Calculated properties

Compound  Space group  System  expt.  Theory  Remark  Result
monoclinic InYAl4N6  Cm, #8  -  -  GGA-PBE  doubtful  orientationally averaged effective hole mass (harmonic average) 1.714 m_e
orthorhombic ordered Mg0.5Zn0.5O  Pmc2_1, #26  [100] axis strained uniaxially by +1%  -  GGA-PBEsol  -  E(ε) − E(0) 0.437 meV/atom; σ (uniaxial, tension positive) 1.202 GPa
trigonal PbSi5C6  P3m1, #156  -  -  PET-MAD-S 1.6 (machine-learned potential)  -  G_VRH 136.7 GPa; modulus of elasticity (Hill average) 329.3 GPa; elastic stiffness constant C11 392.6 GPa; elastic stiffness constant C12 100.4 GPa; elastic stiffness constant C13 63.18 GPa; elastic stiffness constant C33 432.1 GPa
rhombohedral ordered Si0.5Ge0.5  R-3m, #166  +1% biaxial strain parallel to (0001)  Si0.5Ge0.5 (diamond-type random alloy, Fd-3m): highest zone-centre phonon 490 cm⁻¹ (film, 300 K, Raman scattering)  Tersoff (force field)  without LO-TO splitting  highest-frequency Γ mode without LO–TO splitting 493 cm⁻¹
tetragonal NbZrCN  P4/mmm, #123  at p = 16 GPa  -  GGA-PBEsol  -  lattice parameter along the a axis 3.119 angstrom; c-axis lattice parameter 4.453 angstrom; mass density 8.058 g/cm^3; average nearest-neighbor distance 2.205 angstrom; min. Zr–1NN distance 2.205 angstrom; maximum distance from Zr to its first-shell neighbors 2.227 angstrom
trigonal Ta4CN  P31m, #157  -  -  PBE+rVV10L  doubtful: it includes the strain energy of another functional's geometry  heat of formation -0.80 eV per atom
orthorhombic CrTeMoO9  Amm2, #38  -  -  GGA-PBE  -  cell volume per atom 13.8 A^3/atom
monoclinic GaAl2N3  Cm, #8  +1.5% biaxial strain parallel to (010)  -  PET-OMAD-S (machine-learned potential)  -  cell volume per atom 11.0 A^3/atom
cinnabar CdTe  -  -  CdTe (F-43m): volume 34.01 Å³/atom (diffraction)  GGA-PBEsol  -  cell volume per atom 30.4 A^3/atom
SnGe5Si2  P3m1  P3m1 order with 10% unlike pairs  -  GFN1-xTB (tight binding)  -  E − E(P3m1 order, 20% unlike pairs) 10.26 meV/atom
trigonal BaSrMg4Bi4  P-3m1, #164  -  -  GGA-PBEsol  -  orientationally averaged effective hole mass (harmonic average) 0.081 m_e
CoZnTe2  P3m1  -  -  MACE-MPA-0 (machine-learned potential)  without LO-TO splitting  highest-frequency Γ mode without LO–TO splitting 199 cm⁻¹
costibite CoSbS  Pmn2_1, #31  -2% biaxial strain parallel to (100)  -  optB88-vdW  -  E(ε) − E(0) 10.66 meV/atom; mean biaxial stress (tension positive) -5.034 GPa
cubic NiW2  Fm-3m, #225  -  -  GGA-PBE  -  cell volume per atom 15.9 A^3/atom
trigonal ordered ReS1.25Se0.75  P3m1, #156  -  -  PBE+D3(BJ)  -  cell volume per atom 17.5 A^3/atom
monoclinic GeSiCSn  Cm, #8  +1.5% biaxial strain parallel to (001)  -  r2SCAN meta-GGA  -  cell volume per atom 18.7 A^3/atom